Simulation summary

According to DFT-PBEsol, monoclinic SiAl$_{6}$ (C2/m, No. 12) (remark: doubtful: the k-mesh, or the interpolation on it, may be too coarse) has an average DOS within approximately ±0.2 eV of the Fermi level of 0.389 states/eV per atom.

According to DFT-PBEsol, trigonal MnCoAsCl (P3m1, No. 156) (at 4 GPa) has an average DOS within approximately ±0.2 eV of the Fermi level of 0.656 states/eV per atom, an avg. Fermi velocity v$_{F}$ of 2.348 10⁵ m/s, a degree of spin polarisation around E$_{F}$ of -21.36 % and a maximum atom-resolved spin moment of 2.643 μB.

According to RPBE, tetragonal ordered Ta$_{0.5}$Nb$_{0.5}$Al$_{3}$ (P4/mmm, No. 123) ((001) plane strained biaxially by +1%) has an average DOS within approximately ±0.2 eV of the Fermi level of 0.134 states/eV per atom.

According to PBE+D4, rhombohedral BiSe$_{3}$ (R3m, No. 160) has an average DOS within approximately ±0.2 eV of the Fermi level of 0.715 states/eV per atom and an avg. Fermi velocity v$_{F}$ of 6.103 10⁵ m/s.

According to DFT-PBE, hexagonal disodium disulfide (P6$_{3}$/mmc, No. 194) has an average DOS within approximately ±0.2 eV of the Fermi level of 2.030 states/eV per atom, an avg. Fermi velocity v$_{F}$ of 1.219 10⁵ m/s and an energy relative to the P$\bar{6}$2m phase of 598.7 meV atom⁻¹.

According to optB88-vdW, orthorhombic TaNbS$_{5}$ (Amm2, No. 38) (at 6 GPa) has an average DOS within approximately ±0.2 eV of the Fermi level of 0.589 states/eV per atom.

According to DFT-PBEsol, tetragonal NiFe (P4/mmm, No. 123) has an average DOS within approximately ±0.2 eV of the Fermi level of 1.129 states/eV per atom, a degree of spin polarisation around E$_{F}$ of -45.24 % and a maximum atom-resolved spin moment of 2.334 μB. As measured, NiFe (alloy, Fm-3m) has an ordered moment of 2.6 μB (for Fe, neutron diffuse scattering).

According to DFT-PBE, a freestanding sheet of GeGaSbTe$_{4}$ has an average DOS within approximately ±0.2 eV of the Fermi level of 0.262 states/eV per atom.

At the DFT-r2SCAN level, orthorhombic IrNiSi (Amm2, No. 38) shows an average DOS within approximately ±0.2 eV of the Fermi level of 0.666 states/eV per atom.

At the BLYP level, orthorhombic TaW$_{3}$N$_{4}$ (Amm2, No. 38) shows an average DOS within approximately ±0.2 eV of the Fermi level of 0.501 states/eV per atom.

At the DFT-PBEsol level, hcp elemental cadmium (P6$_{3}$/mmc, No. 194) (uniaxial strain ε = +1.5% along [11$\bar{2}$0]) shows an average DOS within approximately ±0.2 eV of the Fermi level of 0.288 states/eV per atom, an avg. Fermi velocity v$_{F}$ of 12.07 10⁵ m/s, a strain energy E$_{s}$ of 0.805 meV atom⁻¹ and a uniaxial stress (tension positive) of 0.996 GPa.

According to LAK, orthorhombic CoNiGeSi (Pmm2, No. 25) ((100) plane strained biaxially by -2%) (remark: doubtful: the average over energy may be far from the value at the Fermi level itself, and can even change the other way) has an average DOS within approximately ±0.2 eV of the Fermi level of 0.546 states/eV per atom.

At the DFT-PBE level, Sn6O (P-31m) (at 4 GPa) shows an average DOS within approximately ±0.2 eV of the Fermi level of 0.542 states/eV per atom.

According to GFN1-xTB (tight binding), SiGe (P63/mmc) has an average DOS within approximately ±0.2 eV of the Fermi level of 0.468 states/eV per atom, an avg. Fermi velocity v$_{F}$ of 6.437 10⁵ m/s and an energy relative to the I$\bar{4}$m2 phase of -55.82 meV atom⁻¹.

At the DFT-PBEsol level, Mn3NiN (Pm-3m) (remark: doubtful) shows an average DOS within approximately ±0.2 eV of the Fermi level of 1.032 states/eV per atom.

According to DFT (LDA), tetragonal CuSnO$_{2}$ (P4mm, No. 99) (with the lattice vectors of CdSnO$_{2}$) has an average DOS within approximately ±0.2 eV of the Fermi level of 0.434 states/eV per atom and an avg. Fermi velocity v$_{F}$ of 3.181 10⁵ m/s.

According to DFT-r2SCAN, Ge9C (Cm) (-1.5% biaxial strain in the (010) plane) has an average DOS within approximately ±0.2 eV of the Fermi level of 0.064 states/eV per atom.

At the DFT (LDA) level, tetragonal Ba$_{2}$PbSnO$_{6}$ (P4/mmm, No. 123) (remark: doubtful) shows an average DOS within approximately ±0.2 eV of the Fermi level of 0.074 states/eV per atom.

At the DFT (LDA) level, CdSnSeTe (R3m) shows an average DOS within approximately ±0.2 eV of the Fermi level of 0.173 states/eV per atom and an avg. Fermi velocity v$_{F}$ of 4.979 10⁵ m/s.

At the DFT-r2SCAN level, a freestanding sheet of ordered ZrTa$_{0.5}$Nb$_{0.5}$S$_{2}$Se$_{2}$ (under an in-plane biaxial strain of +0.75%) (remark: doubtful) shows an average DOS within approximately ±0.2 eV of the Fermi level of 0.491 states/eV per atom.

According to DFT-PBEsol, rhombohedral Hf$_{2}$CoNiSi$_{2}$ (R3m, No. 160) (uniaxial strain ε = +1% along [0001]) has an average DOS within approximately ±0.2 eV of the Fermi level of 1.225 states/eV per atom, a degree of spin polarisation around E$_{F}$ of -20.29 %, a maximum atom-resolved spin moment of 0.305 μB, a strain energy E$_{s}$ of 0.571 meV atom⁻¹ and a uniaxial stress (tension positive) of 1.353 GPa.

At the PBE+D3(BJ) level, hexagonal TiMoS$_{4}$ (P$\bar{6}$m2, No. 187) ([11$\bar{2}$0]–[1$\bar{1}$00] shear strain: +0.75%) (remark: doubtful) shows an average DOS within approximately ±0.2 eV of the Fermi level of 0.195 states/eV per atom.

According to DFT-PBEsol, a freestanding sheet of molybdenum(IV) sulfide (with the lattice vectors of TaS$_{2}$) has an average DOS within approximately ±0.2 eV of the Fermi level of 0.399 states/eV per atom.

At the DFT-PBE level, hexagonal Ti$_{2}$PBr (P$\bar{6}$m2, No. 187) ((0001) biaxial strain, ε$_{∥}$ = +2%, ε$_{⊥}$ = 0) shows an average DOS within approximately ±0.2 eV of the Fermi level of 0.811 states/eV per atom, an avg. Fermi velocity v$_{F}$ of 1.943 10⁵ m/s, a strain energy E$_{s}$ of 7.565 meV atom⁻¹ and an average in-plane stress (σ$_{xx}$ + σ$_{yy}$)/2 (tensile > 0) of 3.459 GPa.

According to PW91, SnSi2CGe2 (Imm2) (+2.4% biaxial strain in the (010) plane) has an average DOS within approximately ±0.2 eV of the Fermi level of 0.023 states/eV per atom.

According to PBE+D3(BJ), trigonal AlB$_{3}$N$_{3}$P (P3m1, No. 156) (at 1.5 GPa) has an average DOS within approximately ±0.2 eV of the Fermi level of 0.089 states/eV per atom.

According to DFT-PBE, a freestanding sheet of NbMoTe$_{4}$ has an average DOS within approximately ±0.2 eV of the Fermi level of 0.366 states/eV per atom.

According to DFT-PBEsol, B2 AlRu has an average DOS within approximately ±0.2 eV of the Fermi level of 0.785 states/eV per atom, an avg. Fermi velocity v$_{F}$ of 5.629 10⁵ m/s, a Hill-averaged shear modulus G$_{H}$ of 114.2 GPa, an E$_{VRH}$ of 292.1 GPa, a C$_{11}$ of 336.1 GPa and a C$_{12}$ of 161.7 GPa. In the lab, it shows a shear modulus of 106 GPa (polycrystal, experimental column of Table 8) and a Young's modulus of 267 GPa (B2).

At the DFT-r2SCAN level, tetragonal Ba$_{2}$TiTaO$_{6}$ (P4/mmm, No. 123) shows an average DOS within approximately ±0.2 eV of the Fermi level of 0.221 states/eV per atom.

According to DFT-PBEsol, orthorhombic HFeS$_{2}$ (Cmcm, No. 63) (remark: doubtful) has an average DOS within approximately ±0.2 eV of the Fermi level of 0.656 states/eV per atom.

At the DFT-r2SCAN level, monoclinic PtNiGeSi (P2$_{1}$/m, No. 11) ([001]–[010] shear strain: +6.75%) shows an average DOS within approximately ±0.2 eV of the Fermi level of 0.350 states/eV per atom.

At the DFT-PBEsol level, hexagonal Zr$_{2}$CTe (P6$_{3}$/mmc, No. 194) shows an average DOS within approximately ±0.2 eV of the Fermi level of 0.237 states/eV per atom.